{"compound": "2H-zinc selenide", "expt.": "ZnSe (phase not stated): hole mass 0.6 m_e (300 K, zincblende and wurtzite not distinguished)", "method": "optB88-vdW", "directional harmonic mean hole mass ⟨1/mh*⟩⁻¹ [m_e]": 0.243}
{"compound": "AlB2-type chromium diboride", "system": "(0001) plane strained biaxially by -1.5%", "method": "PET-OMat-S (machine-learned potential)", "strain energy [meV per atom]": 5.002, "mean in-plane stress σ∥ (positive = tensile) [GPa]": -6.698}
{"compound": "Mg1 Mo5 S8", "space_group": "F-43m", "system": "same cell size and shape as MgMo5Se8", "method": "r2SCAN", "average nearest-neighbor distance ⟨dNN⟩ [angstrom]": 2.444, "average S-site bond length (4 nearest neighbors) [angstrom]": 2.574}
{"compound": "Mo7 W5", "space_group": "P2/m", "system": "(001) plane strained biaxially by +2%", "method": "r2SCAN", "remark": "doubtful: two programs disagree under PBEsol", "k (589 nm)": 3.579, "k (193 nm)": 3.350}
{"compound": "C6H6N2OS2", "space_group": "P21", "system": "at a pressure of 2 GPa", "expt.": "C6H6N2OS2 (P21) at ambient pressure: volume 11.79 Å³/atom (203 K, diffraction)", "method": "vdW-DF2", "volume [A^3/atom]": 11}
{"compound": "Nb2 Re1 S8 W1", "space_group": "Pm", "method": "HSE06", "mean density of states in a window of roughly ±0.4 eV centred on EF [states/eV per atom]": 0.199}
{"compound": "Al1 Ga3 P4", "space_group": "Cm", "method": "r2SCAN", "E_f [eV atom⁻¹]": -0.6}
{"compound": "Ga2 N1 Sb1", "space_group": "P3m1", "method": "LDA", "volume [A^3/atom]": 18}
{"compound": "N2 Pb1 Zr1", "space_group": "I-42d", "method": "PET-MAD-S 1.6 (machine-learned potential)", "E_f [eV atom⁻¹]": -0.7}
{"compound": "Co1 V11", "space_group": "Immm", "method": "r2SCAN", "cell parameter a [angstrom]": 4.243, "length of lattice vector b [angstrom]": 5.921, "lattice parameter c [angstrom]": 12.31, "D_calc [g/cm3]": 6.652, "average nearest-neighbor distance ⟨dNN⟩ [angstrom]": 2.516, "shortest V–X distance (X in the first shell) [angstrom]": 2.513}
{"compound": "PbSnO3", "space_group": "I4/mcm", "expt.": "PbSnO3 (Fd-3m): volume 15.39 Å³/atom (diffraction)", "method": "rMS-RPBEl", "volume [A^3/atom]": 14}
{"compound": "CaFeN3", "space_group": "Cmcm", "method": "r2SCAN", "volume [A^3/atom]": 12}
{"compound": "Ag1 Co7", "space_group": "P-6m2", "system": "[11-20] axis strained uniaxially by +1.2%", "method": "PBEsol", "net magnetization [μB per atom]": 1.4}
{"compound": "Ag1 F6 Rb1 Si1", "space_group": "P312", "method": "RPA@r²SCAN", "remark": "doubtful: it includes the strain energy of another functional's geometry", "E_f [eV atom⁻¹]": -2.9}
{"compound": "Cd1 Mg1 O4 Pb2", "space_group": "Pmm2", "method": "SevenNet-0+D3(BJ) (machine-learned potential)", "remark": "doubtful: it relaxed to a cell whose proportions differ from the given one's by over 8%", "volume [A^3/atom]": 17}
{"compound": "Co3 Fe3 Pd2", "space_group": "P3m1", "method": "HSE06", "net magnetization [μB per atom]": 1.9}